InGaAlP3 in Imm2, neutral In vacancy, 30-atom cell / PBE / computed largest eigenvalue gap in the neighborhood of the Fermi level 1.211 eV / computed E_gap (HOMO-LUMO) 0.000 eV
MgZn3O4 in R3m, neutral Zn-on-Mg antisite, 32-atom cell / PBE / computed largest eigenvalue gap in the neighborhood of the Fermi level 0.948 eV / computed E_gap (HOMO-LUMO) 0.948 eV; vs measured: MgZn3O4 (alloy, P63mc): band gap = 3.83 eV (film, optical absorption)
InGa2N3 in P3m1, No. 156 / HSE06@PBE / computed largest eigenvalue gap in the neighborhood of the Fermi level 1.401 eV / computed E_gap (HOMO-LUMO) 1.401 eV
Li2GeTeO6 in R3, No. 146, neutral Te-site vacancy, supercell size: 40 atoms / PBE / computed largest eigenvalue gap in the neighborhood of the Fermi level 1.215 eV / computed E_gap (HOMO-LUMO) 0.389 eV; vs measured: undoped Li2GeTeO6 (R3): band gap = 4.65 eV (powder, diffuse reflectance)
HfZrO4 in P-4m2 / PBE0@PBE / computed largest eigenvalue gap in the neighborhood of the Fermi level 6.989 eV / computed E_gap (HOMO-LUMO) 6.989 eV
SrTiO3 in P4/mmm, No. 123, O-site N (site 2 of 2), doped at 1 in 18, biaxially strained by +1.5% in the (001) plane / HSE06 (remark: doubtful) / computed largest eigenvalue gap in the neighborhood of the Fermi level 1.781 eV; vs measured: undoped SrTiO3 (perovskite, Pm-3m): band gap = 3.25 eV (indirect)
SnSi2 in C2/m, No. 12 / PBE (remark: doubtful: the k-points may have missed a band edge, or a crossing of bands) / computed largest eigenvalue gap in the neighborhood of the Fermi level 0.290 eV / computed E_gap (HOMO-LUMO) 0.290 eV
2H-MoTe2, (0001) biaxial strain, ε_∥ = +1% / rev-vdW-DF2 / computed largest eigenvalue gap in the neighborhood of the Fermi level 0.649 eV / computed E_gap (HOMO-LUMO) 0.649 eV; vs measured: unstrained MoTe2 (P63/mmc): band gap = 1.0 eV (indirect, bulk)
ordered Sn0.75Ge0.25O2 in Pmmm, No. 47, neutral Sn-site vacancy (site 3 of 3), supercell size: 24 atoms / LDA / computed largest eigenvalue gap in the neighborhood of the Fermi level 0.754 eV / computed E_gap (HOMO-LUMO) 0.000 eV
MgCdZn3Se5 in Imm2, neutral Se vacancy (site 5 of 5), 30-atom cell / LDA / computed largest eigenvalue gap in the neighborhood of the Fermi level 1.296 eV / computed E_gap (HOMO-LUMO) 1.296 eV
GaAlPAs in R3m, Cd substituting for Ga, 1 in 7 / PBEsol / computed largest eigenvalue gap in the neighborhood of the Fermi level 1.026 eV / computed E_gap (HOMO-LUMO) 0.000 eV
In2Ga3AlN6 in P3m1, No. 156, Al-site Cd, site fraction 1/4 / PBE+D3 (remark: doubtful: the cells may be in different spin or electronic states, so their differences needn't come from the stated change) / computed largest eigenvalue gap in the neighborhood of the Fermi level 0.663 eV
ordered W0.5Mo0.5S2 in Pmmn, No. 59 / B3LYP / computed largest eigenvalue gap in the neighborhood of the Fermi level 1.950 eV / computed E_gap (HOMO-LUMO) 1.950 eV; vs measured: W0.5Mo0.5S2 (alloy, P63/mmc): band gap = 1.4 eV (photoluminescence at ambient conditions)
SnGeSiN4 in Pm, No. 6, Sn-site Al (site 1 of 2), site fraction 1/4 / HSE06 / computed largest eigenvalue gap in the neighborhood of the Fermi level 2.444 eV / computed E_gap (HOMO-LUMO) 0.000 eV
Ti2N2ClBr, neutral Cl-on-Br antisite in a sheet, 24-atom cell / PBE / computed largest eigenvalue gap in the neighborhood of the Fermi level 0.584 eV / computed E_gap (HOMO-LUMO) 0.584 eV
Sb2S3, Sb-site Sn (3-fold site) in a sheet, site fraction 1/12 / HSE06 / computed largest eigenvalue gap in the neighborhood of the Fermi level 0.851 eV / computed E_gap (HOMO-LUMO) 0.646 eV / highest spin moment of any atom 0.259 μB